With HSE06, we obtain for a Sc4PdZnGa2(11-20) slab (space group R-3m, no. 166) (d_slab = 11.7 Å) (remark: doubtful: it includes the strain energy of another functional's geometry) a surface energy γ of 1.35 J/m². Calculations on a neutral missing titanium atom in KLaTi2O6 (space group P4/mmm, no. 123) (calculated in a cell of 40 atoms) with r²SCAN yield a total magnetic moment per cell of 3.999 μ_B and a maximum site-projected spin moment of 0.787 μ_B. With HSE06, we obtain for a CsSnF2Br(010) slab (space group Cm, no. 8) (d_slab = 3.6 Å) (remark: doubtful: it includes the strain energy of another functional's geometry) a surface energy γ of 0.10 J/m². Calculations on gold at the cobalt position in Mn2CoAl (space group F-43m, no. 216) (12.5% Au substitution) with PBEsol0 yield a computed HOMO-LUMO gap of 0.000 eV, a total magnetic moment per cell of 66 μ_B and a maximum site-projected spin moment of 3.844 μ_B. With PBEsol, we obtain for hafnium at the calcium position (next to 3 Ga, 7 In and 3 Pt) in ordered CaPtIn1.5Ga0.5 (space group Cm, no. 8) (1 out of 8) an average DOS within approximately ±0.4 eV of the Fermi level of 0.424 states/eV per atom. With PBEsol, we obtain for an YbNi2B2C(100) slab (space group I4/mmm, no. 139) (d_slab = 3.5 Å) an average DOS within approximately ±0.2 eV of the Fermi level of 0.966 states/eV per atom. With vdW-DF-C09, we obtain for a neutral missing calcium atom in ordered Ba1.5Ca0.5Mg (space group P4/mmm, no. 123) (pure-element reservoirs, 24-atom supercell) (remark: doubtful: it includes the strain energy of another functional's geometry) a formation energy of 1.79 eV. Calculations on a two-dimensional crystal of 1T-PtSe2 (space group P-3m1, no. 164) (thickness 1 layer) with LDA yield a formation energy from the elements of -0.33 eV per atom. Calculations on a neutral missing palladium atom in PdCuAl2 (space group P4/mmm, no. 123) (calculated in a cell of 32 atoms) with r2SCAN+SOC yield an average DOS within approximately ±0.4 eV of the Fermi level of 0.209 states/eV per atom. With rev-vdW-DF2, we obtain for neutral interstitial silicon in Ca2Pt3ZnSi4 (space group P-4m2, no. 115) (pure-element reservoirs, 40-atom supercell) (remark: doubtful: it includes the strain energy of another functional's geometry) a formation energy of 2.53 eV. Calculations on BaCu4P2 (space group R-3m, no. 166) with HSE06 (remark: doubtful: it includes the strain energy of another functional's geometry) yield a formation energy from the elements of -0.47 eV per atom. With PBEsol, we obtain for an AuIn8Bi2(100) slab (space group C2/m, no. 12) (d_slab = 8.5 Å) an average DOS within approximately ±0.2 eV of the Fermi level of 0.527 states/eV per atom. Calculations on iron at the nickel position in PtPd4Ni4 (space group I4/mmm, no. 139) (1 out of 12) with SevenNet-0 (machine-learned potential) yield a ΔE_sub of -0.24 eV. Calculations on PdCoO2 delafossite with PBEsol+DMFT yield a highest long-lived on-site d-electron moment in the paramagnetic (PM) phase of 0.091 μ_B and a maximum equal-time d-shell moment of 1.032 μ_B. Calculations on a neutral missing nitrogen atom (site 3 of 8) in GaAl4B3N8 (space group Cm, no. 8) (pure-element reservoirs, 32-atom supercell) with PET-OMat-S (machine-learned potential) yield a formation energy of 3.50 eV. Calculations on a Pd5In2Ge(100) slab (space group Pbam, no. 55) (d_slab = 8.4 Å) with r²SCAN yield a vacuum work function of 4.50 eV. Calculations on a CuSnSbSe3(010) slab (space group P21/m, no. 11) (d_slab = 6.0 Å) with r²SCAN yield an E_vac − E_CBM of 4.19 eV. Calculations on Mg2PdO4 (space group Cmmm) with HSE06 yield a formation energy from the elements of -1.79 eV per atom. Calculations on a PtSeTe(11-20) slab (space group P3m1, no. 156) (d_slab = 3.9 Å) with PBEsol yield a VBM depth below vacuum of 4.19 eV. Calculations on ordered MoSe0.5Te1.5 (space group Cm, no. 8) with r2SCAN+rVV10 yield a mean atomic volume of 24.5 Å³/atom. With HSE12+SOC, we obtain for a Ba2PI(11-20) slab (space group R-3m, no. 166) (d_slab = 9.4 Å) a VBM depth below vacuum of 3.51 eV. Calculations on a TlNiGaF6(11-20) slab (space group P312, no. 149) (d_slab = 7.8 Å) with PBEsol+DMFT yield a highest long-lived on-site d-electron moment in the paramagnetic (PM) phase of 1.936 μ_B and a maximum equal-time d-shell moment of 1.952 μ_B. With r2SCAN+rVV10, we obtain for Hf3Co2Au3 (space group P-62m, no. 189) an average DOS within approximately ±0.4 eV of the Fermi level of 0.597 states/eV per atom. Calculations on phosphorus at the arsenic position in In2Ga5As2Sb5 (space group Imm2, no. 44) (1 out of 4) with r²SCAN yield a computed HOMO-LUMO gap of 0.000 eV. Calculations on a UCu2Ge2(100) slab (space group I4/mmm, no. 139) (d_slab = 4.0 Å) with PBEsol+SOC yield a vacuum work function of 4.35 eV. Calculations on a Ga2SeTe2(010) slab (space group Cc, no. 9) (d_slab = 14.0 Å) with HSE06 yield a computed min. direct gap of 1.511 eV. When bulk Ga2SeTe2 (defect zincblende with ordered vacancy planes, F-43m) is measured, the band gap is 1.22 eV (optical transmission and reflectance). Calculations on HfRuCoAl (space group Imm2, no. 44) with HISS yield a computed electronic band gap of 0.85 eV. With HSE06, we obtain for a ScPdGa(001) slab (space group Pnma, no. 62) (d_slab = 15.0 Å) a vacuum work function of 4.42 eV. Calculations on Au6InSn3 (space group Cmc21, no. 36) with PBEsol yield a unit-cell edge length a of 9.584 angstrom, a cell length b of 10.13 angstrom and a c of 8.486 angstrom. With HSE06, we obtain for a Fe2Al(0001) slab (space group P-3m1, no. 164) (d_slab = 12.7 Å) an average DOS within approximately ±0.2 eV of the Fermi level of 0.282 states/eV per atom, a spin polarisation of the electronic states near the Fermi level of -8.51 % and a maximum site-projected spin moment of 2.944 μ_B. With r²SCAN, we obtain for a ZrCuSi(001) slab (space group Pnma, no. 62) (d_slab = 3.6 Å) a vacuum work function of 3.39 eV. Calculations on a TaMnRuGa(110) slab (space group F-43m, no. 216) (d_slab = 6.4 Å) with HSE06 (remark: doubtful: it includes the strain energy of another functional's geometry) yield a surface energy γ of 1.26 J/m².